{"formula": "Sr2Si5N8", "sg": "Pmn21", "xc": "G0W0 from r²SCAN", "computed direct–fundamental quasiparticle gap difference (G₀W₀, electron–hole interaction neglected) [eV]": 0.04}
{"formula": "LiCuCl4(111) surface", "sg": "P2_1/c", "xc": "r²SCAN+rVV10", "surface energy γ [J m⁻²]": 0.3}
{"formula": "BiAl2S4", "sg": "P4/nnc", "xc": "r²SCAN+rVV10", "formation energy per atom [eV atom⁻¹]": -1.0}
{"formula": "Ca6Ge2O", "sg": "P2_1/c", "xc": "r2SCAN", "K_0 [GPa]": 36}
{"formula": "Er2Tl3In3", "sg": "Pmmm", "xc": "r²SCAN+rVV10", "volume [Å3/atom]": 25}
{"formula": "TlSc4Se3", "sg": "P6_3/mmc", "xc": "r2SCAN", "D_calc [g/cc]": 5.98, "E_hull (compound itself excluded from the hull) [meV atom⁻¹]": 23, "energy of cohesion [eV atom⁻¹]": 4.66, "D(E_F) [per eV per atom]": 0.62}
{"formula": "Y2Si3O3N4", "sg": "P-42_1m", "xc": "PBEsol", "formation energy per atom [eV atom⁻¹]": -2.2}
{"formula": "MnFe3Si4", "sg": "R3", "xc": "PBEsol", "volume [Å3/atom]": 11}
{"formula": "SbSiTe3", "sg": "R-3", "case": "temperature: 300, carriers: holes, doping: 19", "experimental value": "band gap 0.6 eV (powder, optical absorption edge)", "xc": "r²SCAN's bands with HSE06's correction to the gap (with spin-orbit coupling)", "computed energy gap including spin-orbit interaction [eV]": 0.75}
{"formula": "LaPd5Ge3", "sg": "Cmcm", "xc": "r2SCAN", "D_calc [g/cc]": 9.06, "E_hull (compound itself excluded from the hull) [meV atom⁻¹]": 56, "energy of cohesion [eV atom⁻¹]": 4.69, "D(E_F) [per eV per atom]": 0.39}
{"formula": "Cd3Te2S", "sg": "Cc", "case": "elements: metals", "xc": "r²SCAN+rVV10", "lowest energy change on exchanging the positions of two dissimilar atoms [eV]": 3.69}
{"formula": "LiNbO3-type MgTiO3", "sg": "R3c", "xc": "r2SCAN", "hole polaron level depth (ε_pol − E_VBM) [eV]": 1.81, "self-trapped hole (STH) binding energy [eV]": 0.637}
{"formula": "La8RuV7O32", "sg": "P1", "xc": "HSE06", "D_calc [g/cc]": 5.16, "E_hull (compound itself excluded from the hull) [meV atom⁻¹]": 41}
{"formula": "BaPb3O4(10-12) surface", "sg": "P-62c", "xc": "r2SCAN", "surface energy γ [J m⁻²]": 0.5}
{"formula": "Cu3Ti-type Cu3Sn(001) surface", "xc": "RPBE", "remark": "relaxed again to a volume 9% larger than its try's", "RPBE ΔE_ads(*O) [eV]": 1.193, "*OOH adsorption energy ΔE from RPBE [eV]": 3.70, "relative adsorption energy E_ad(O) − E_ad(OOH) at the RPBE level [eV]": -2.51}
{"formula": "Rb2As3", "sg": "Fmmm", "case": "anion: As", "xc": "r²SCAN+rVV10", "ΔE_hydrolysis (to AsH3) [eV per H₂O]": -0.22}
{"formula": "Ca3MgPt8", "sg": "R3m", "xc": "r2SCAN", "D_calc [g/cc]": 12.92, "E_hull (compound itself excluded from the hull) [meV atom⁻¹]": 27, "energy of cohesion [eV atom⁻¹]": 5.36, "D(E_F) [per eV per atom]": 0.61}
{"formula": "Y2SbSe", "sg": "Pmmn", "xc": "r²SCAN+rVV10", "net magnetic moment μ [Bohr magnetons per atom]": 0.0}
{"formula": "MgCdO2", "sg": "R-3m", "case": "neutral vacancy on the cadmium sublattice, in the cadmium-rich limit", "xc": "r2SCAN", "formation enthalpy [eV]": 4.6}
{"formula": "perovskite Ti3AlC", "xc": "r2SCAN", "volume [Å3/atom]": 14}
{"formula": "scheelite-type potassium tetraoxotechnetate(VII)", "experimental value": "volume 16.99 Å³/atom (diffraction)", "xc": "r²SCAN+rVV10", "volume [Å3/atom]": 16}
{"formula": "Zr2CoCuSn2", "sg": "P3m1", "xc": "r²SCAN+rVV10", "formation energy per atom [eV atom⁻¹]": -0.5}
{"formula": "Co2Al9", "sg": "P21/c", "case": "no spin", "experimental value": "Co2Al9 (P21/c): formation enthalpy -79.2 kcal/mol (298 K)", "xc": "r²SCAN+rVV10", "formation energy per atom [eV atom⁻¹]": -0.3}
{"formula": "AgCdGaSe3", "sg": "Cm", "xc": "r²SCAN+rVV10", "D_calc [g/cc]": 5.65, "E_hull (compound itself excluded from the hull) [meV atom⁻¹]": 26, "energy of cohesion [eV atom⁻¹]": 3.17}